Computed values

compound	symmetry	case	expt.	method	result
Hf2ZrS2Se4	Cm	freestanding sheet, 2 layers	-	rVV10	conduction band minimum below the vacuum level 5.2 eV
manganese phosphide MnP	Pnma	-	volume = 12.34 Å³/atom (diffraction)	PBEsol	atomic volume 12 Å^3/atom